Simulation summary

orthorhombic Ba2SiO4 in Pnma | HISS | theoretical largest eigenvalue gap in the neighborhood of the Fermi level 7.230 eV | theoretical gap between the highest occupied and lowest unoccupied levels 7.230 eV
tetragonal Zn3P2, vanadium at the Zn position (site 3 of 3), 1/24 substitution | GW (G0W0 from HSE06) (remark: doubtful) | theoretical largest eigenvalue gap in the neighborhood of the Fermi level 0.637 eV | theoretical gap between the highest occupied and lowest unoccupied levels 0.637 eV [experiment: undoped Zn3P2 (tetragonal, P42/nmc): band gap 1.5 eV (direct)]
Pb5Ge3O11 in P3 | r2SCAN+rVV10 | theoretical largest eigenvalue gap in the neighborhood of the Fermi level 2.634 eV | theoretical gap between the highest occupied and lowest unoccupied levels 2.634 eV [experiment: band gap 3.2 eV (single crystal, approximate)]
Mg3WO6 in No. 14, Mo at the W position, 1/4 substitution | GGA-PBEsol | theoretical largest eigenvalue gap in the neighborhood of the Fermi level 2.741 eV | theoretical gap between the highest occupied and lowest unoccupied levels 2.741 eV
Cd7SSe2Te4 in No. 8, neutral Cd-site vacancy (site 3 of 7), supercell of 28 atoms | r²SCAN | theoretical largest eigenvalue gap in the neighborhood of the Fermi level 0.932 eV | theoretical gap between the highest occupied and lowest unoccupied levels 0.000 eV
Ge7Si in No. 6 | HSE | theoretical largest eigenvalue gap in the neighborhood of the Fermi level 0.553 eV | theoretical gap between the highest occupied and lowest unoccupied levels 0.553 eV
RbK2BiI6 in No. 146, Sr at the K position (site 1 of 2), 1/8 substitution | r²SCAN | theoretical largest eigenvalue gap in the neighborhood of the Fermi level 2.944 eV | theoretical gap between the highest occupied and lowest unoccupied levels 0.000 eV
RbCdCrCl6 in No. 149, Mn at the Cr position, 1/6 substitution | HSE | theoretical largest eigenvalue gap in the neighborhood of the Fermi level 2.071 eV | theoretical gap between the highest occupied and lowest unoccupied levels 2.071 eV | total magnetic moment per cell 19 μB | largest atomic spin magnetic moment 3.858 μB
Lu3AlO6 in No. 148, neutral Al-site vacancy (site 2 of 2), supercell of 40 atoms | r2SCAN+D4 | theoretical largest eigenvalue gap in the neighborhood of the Fermi level 5.109 eV | theoretical gap between the highest occupied and lowest unoccupied levels 0.000 eV
CaTa4O11 in P6322, V substituting for Ta (site 2 of 2), 1 in 8 | HSE | theoretical largest eigenvalue gap in the neighborhood of the Fermi level 3.737 eV | theoretical gap between the highest occupied and lowest unoccupied levels 3.737 eV [experiment: undoped CaTa4O11 (P6322): band gap 4.5 eV (optical transmission)]
Rb2PtH6 in Fm-3m | r²SCAN | theoretical largest eigenvalue gap in the neighborhood of the Fermi level 4.327 eV | theoretical gap between the highest occupied and lowest unoccupied levels 4.327 eV
Bi2STeCl2 in No. 156, Sb at the Te position, doped with 25% antimony | r2SCAN+D3(BJ) (remark: doubtful: the moment doesn't fit the electron count, so bands are partly filled on this k-mesh) | theoretical largest eigenvalue gap in the neighborhood of the Fermi level 0.709 eV | theoretical gap between the highest occupied and lowest unoccupied levels 0.000 eV
WMoS2Se2 in No. 156, Sb at the Se position (next to 3 W), doped with 12.5% antimony | DD-r2SCANH | theoretical largest eigenvalue gap in the neighborhood of the Fermi level 0.866 eV | theoretical gap between the highest occupied and lowest unoccupied levels 0.000 eV [experiment: WMoS2Se2 (alloy, P63/mmc): optical gap 1.74 eV (nanostructure, UV-Vis absorbance)]
CdCN2 in No. 166, Al at the C position, 1/16 substitution | GGA-PBEsol | theoretical largest eigenvalue gap in the neighborhood of the Fermi level 1.812 eV | theoretical gap between the highest occupied and lowest unoccupied levels 0.000 eV
In4Ga2PAs5 in No. 1 | HSE | theoretical largest eigenvalue gap in the neighborhood of the Fermi level 0.678 eV | theoretical gap between the highest occupied and lowest unoccupied levels 0.678 eV
ZnAl2O4 spinel in No. 227, Ga at the Al position, 1/16 substitution | HSE | theoretical largest eigenvalue gap in the neighborhood of the Fermi level 5.854 eV | theoretical gap between the highest occupied and lowest unoccupied levels 5.854 eV
Sr2H2BrI in No. 99, neutral antisite I on the Br sublattice, supercell of 24 atoms | mTASK | theoretical largest eigenvalue gap in the neighborhood of the Fermi level 5.835 eV | theoretical gap between the highest occupied and lowest unoccupied levels 5.835 eV
Li4WO5 in No. 2, Pb at the Li position (site 2 of 5), 1/16 substitution | HSE | theoretical largest eigenvalue gap in the neighborhood of the Fermi level 3.406 eV | theoretical gap between the highest occupied and lowest unoccupied levels 0.000 eV | total magnetic moment per cell 1 μB | largest atomic spin magnetic moment 0.144 μB [experiment: undoped Li4WO5 (P-1): band gap 4.12 eV (powder, UV-Vis diffuse reflectance)]
Cd2HgZnTe4 in No. 111 | HSE | theoretical largest eigenvalue gap in the neighborhood of the Fermi level 1.141 eV | theoretical gap between the highest occupied and lowest unoccupied levels 1.141 eV
GaAlBP3 in No. 156 | r²SCAN | theoretical largest eigenvalue gap in the neighborhood of the Fermi level 0.762 eV | theoretical gap between the highest occupied and lowest unoccupied levels 0.762 eV
Cu2SiSSe2 in Cmc21, Al substituting for Si, 1 in 6 | HSE | theoretical largest eigenvalue gap in the neighborhood of the Fermi level 1.749 eV | theoretical gap between the highest occupied and lowest unoccupied levels 0.000 eV
FrLiWO4 in No. 82, neutral Li-site vacancy, supercell of 28 atoms | GGA-PBEsol | theoretical largest eigenvalue gap in the neighborhood of the Fermi level 4.650 eV | theoretical gap between the highest occupied and lowest unoccupied levels 0.000 eV
NaCl-type MgSe | TASK | theoretical largest eigenvalue gap in the neighborhood of the Fermi level 3.974 eV | theoretical gap between the highest occupied and lowest unoccupied levels 3.974 eV [experiment: MgSe (zinc blende, F-43m): band gap 4.05 eV (300 K)]
wurtzite ZnTe in No. 186 | GW (G0W0 from r2SCAN) | theoretical largest eigenvalue gap in the neighborhood of the Fermi level 2.459 eV | theoretical gap between the highest occupied and lowest unoccupied levels 2.459 eV [experiment: ZnTe (P63mc): band gap 2.3 eV (nanostructure, micro-photoluminescence of single nanowires at room temperature)]
Sc3Al2N5 in No. 166, S at the N position (site 3 of 3), 1/20 substitution | LDA | theoretical largest eigenvalue gap in the neighborhood of the Fermi level 0.428 eV | theoretical gap between the highest occupied and lowest unoccupied levels 0.000 eV
Na2NiPbO4 in P2/m, neutral Na vacancy (site 1 of 2), 32-atom cell | HISS | theoretical largest eigenvalue gap in the neighborhood of the Fermi level 1.607 eV | theoretical gap between the highest occupied and lowest unoccupied levels 0.000 eV | total magnetic moment per cell 7 μB | largest atomic spin magnetic moment 1.773 μB
double perovskite Ba2MgMoO6 | BLYP | theoretical largest eigenvalue gap in the neighborhood of the Fermi level 2.120 eV | theoretical gap between the highest occupied and lowest unoccupied levels 2.120 eV [experiment: band gap 2.7 eV (powder, diffuse reflectance)]
ScGeNbO6 in No. 102 | GGA-PBEsol | theoretical largest eigenvalue gap in the neighborhood of the Fermi level 2.032 eV | theoretical gap between the highest occupied and lowest unoccupied levels 2.032 eV
Rb3K2AuBi2 in No. 166 | evGW0@r2SCAN | theoretical largest eigenvalue gap in the neighborhood of the Fermi level 0.970 eV | theoretical gap between the highest occupied and lowest unoccupied levels 0.970 eV
In2GaP2As in No. 8, neutral In-site vacancy (site 3 of 4), supercell of 36 atoms | HSE | theoretical largest eigenvalue gap in the neighborhood of the Fermi level 1.073 eV | theoretical gap between the highest occupied and lowest unoccupied levels 0.000 eV
β-InSe in P63/mmc, W substituting for Se, 1 in 16 | r2SCAN0 (remark: doubtful) | theoretical largest eigenvalue gap in the neighborhood of the Fermi level 0.451 eV | theoretical gap between the highest occupied and lowest unoccupied levels 0.451 eV [experiment: undoped InSe (P63/mmc): band gap 1.34 eV (12 K, photoluminescence)]
Ra2YOsO6 in No. 139 | HSE12s (remark: not the ground state; doubtful: a hybrid seldom loses a moment, so this one has probably kept a false state from its start) | theoretical largest eigenvalue gap in the neighborhood of the Fermi level 2.117 eV | theoretical gap between the highest occupied and lowest unoccupied levels 2.117 eV | largest atomic spin magnetic moment 0.000 μB